First-principles data

When hexagonal Ca3Mg3In2Ga (P-62m) is calculated with HSE12, the computed band gap is 0.00 eV.
We ran r2SCAN on trigonal ordered GaP0.625As0.375 (P3m1) and found that its lattice constant a is 3.898 Å and its lattice constant c is 25.73 Å.
We ran HSE06 on trigonal YSc2Ag3S6 (P31m) and found that its energy of formation is -1.47 eV/atom.
When the Mg_{Sc} defect (site 1 of 3) in trigonal Sc3ZrGe2C2 (P3m1) (substituted fraction x = 1/12) is calculated with PBEsol (remark: doubtful), the substitution energy is 2.18 eV.
We ran PET-OMat-S (machine-learned potential) on monoclinic Ag8Ge (C2/m) and found that its volume is 17.8 Å³/atom.
When Ca3SnSe4 (Pm-3m) is calculated with HSE06, the hole mass (harmonic mean over directions) is 0.033 m_e.
When hexagonal Ti4AuZnC2 (P-6m2) is calculated with LDA (remark: doubtful: it includes the strain energy of another functional's geometry), the energy of formation is -0.66 eV/atom.
We ran HSE03 on the (11-20) surface of K2Na2HgAs2 (R-3m) (10.6 Å film) (remark: doubtful: it includes the strain energy of another functional's geometry) and found that its surface energy is 0.26 J/m2.
Experimentally, AgF (rock salt (B1), Fm-3m) has a formation enthalpy of -204.6 kJ/mol (298.15 K). We ran PBEsol on hexagonal AgF (P6_3/mmc) and found that its energy of formation is -0.87 eV/atom.
When tetragonal Cr3Ni12Zn (P4/mmm) is calculated with LDA (remark: doubtful: it includes the strain energy of another functional's geometry), the energy of formation is -0.04 eV/atom.
We ran r2SCAN on the (010) face of orthorhombic LaY2RhPd2Sn3 (Amm2) (19.4 Å thin film) and found that its mean distance to the nearest neighbour is 2.852 Å, its distance between the film's outermost nuclei is 17.91 Å and its shortest distance between two atoms is 2.721 Å.
When hexagonal BaMg6Ag4 (P-6m2) is calculated with r2SCAN+D4 (remark: doubtful: it includes the strain energy of another functional's geometry), the energy of formation is -0.15 eV/atom.
When Zr5Se4 (I4/m) is calculated with PBEsol, the volume is 21.4 Å³/atom.
When a neutral Se interstitial in Sb2SeTe2 (Pnma) (40-atom cell, from the pure elements) is calculated with HSE06 (remark: doubtful: it includes the strain energy of another functional's geometry), the defect formation energy is 0.74 eV.
We ran r2SCAN on the V_{Bi}[0] defect in rhombohedral RbInBiH (R3m) (vs. pure elements, 32 atoms/cell) and found that its defect formation energy is 2.05 eV.
When the Cu_{Be} defect in chalcopyrite BeSiP2 (substituted fraction x = 1/16) is calculated with HSE06, the computed widest gap near the Fermi level is 1.647 eV and the computed gap between filled and empty levels is 0.000 eV.
When tetragonal Ti8NiIrCo2 (I4/mmm) is calculated with SOGGA (remark: doubtful: it includes the strain energy of another functional's geometry), the energy of mixing from Ti4IrCo and Ti4NiCo in the P4/mmm structure is -5.856 meV/atom.
We ran PBEsol on RuPt2CuAl8 (P422) and found that its density of states within about 0.4 eV of the Fermi level is 0.430 states/eV per atom.
When the Li_{Al} defect in MoSi2-type Au2Al (I4/mmm) (substituted fraction x = 1/9) is calculated with PBEsol, the substitution energy is -0.36 eV.
When the (0001) face of hexagonal In2Se (P6_3/mmc) (22.5 Å thin film) is calculated with PBEsol, the work function is 3.60 eV.
We ran HSE06 on a (010) film of RhCu5 (approximately 7 Å thick, with Ni on the outermost Cu sites) (remark: doubtful) and found that its work function is 4.35 eV.
When the V_{Pd}[0] defect (site 3 of 4) in tetragonal Ca2Pd9Bi (P4/mmm) (24 atoms/cell) is calculated with r2SCAN, the mean outward shift of the defect site's first shell of neighbours is 0.013 Å and the largest shift of a host atom is 0.060 Å.
We ran PBEsol on rhombohedral Sr3Ni3Ga4 (R3m) and found that its elastic constant C33 is 93.65 GPa, its elastic constant C44 is 34.33 GPa, its Poisson's ratio (Hill average) is 0.297, its longitudinal speed of sound in a polycrystal is 4.321 km/s, its transverse speed of sound in a polycrystal is 2.322 km/s and its elastic Debye temperature is 280.5 K.
We ran PBEsol on rhombohedral InSnBr3 (R3c) and found that its energy of formation is -0.81 eV/atom.
We ran r2SCAN on the (010) surface of AgHg2InS4 (Cm) (10.3 Å film) and found that its mean distance to the nearest neighbour is 2.457 Å, its distance between the film's outermost nuclei is 8.784 Å and its shortest distance between two atoms is 2.331 Å.
We ran r2SCAN+rVV10 on the (100) face of tetragonal La4CoTe2 (I4/mmm) (4.8 Å thin film) and found that its work function is 2.88 eV.
We ran MACE-MPA-0 (machine-learned potential) on the V_{Nb}[0] defect in monoclinic Ba2NbN3 (C2/c) (vs. pure elements, 24 atoms/cell) and found that its defect formation energy is 11.00 eV.
When the Hf_{Ti} defect in rhombohedral Ti2Co3Ni (R-3m) (substituted fraction x = 1/8) is calculated with WC (remark: doubtful: it includes the strain energy of another functional's geometry), the substitution energy is 0.19 eV.
We ran PET-OMAD-S (machine-learned potential) on the (001) face of tetragonal Pd4P (I4_1/a) (5.6 Å thin film) and found that its surface energy is 1.66 J/m2.
Measurements on Bi2Se2Te (alloy, R-3m) find a band gap of 0.25 eV (ARPES at 10-80 K). When skippenite (Bi2Se2Te) is calculated with sX-LDA, the computed widest gap near the Fermi level is 0.958 eV and the computed gap between filled and empty levels is 0.958 eV.
When the W_{Ti} defect in r-TiAl2 (substituted fraction x = 1/8) is calculated with r2SCAN, the substitution energy is 1.40 eV.
When the V_{I}[0] defect (site 2 of 2) in rhombohedral KNa2ScI6 (R3) (30 atoms/cell) is calculated with r2SCAN, the mean outward shift of the defect site's first shell of neighbours is 0.212 Å and the largest shift of a host atom is 0.617 Å.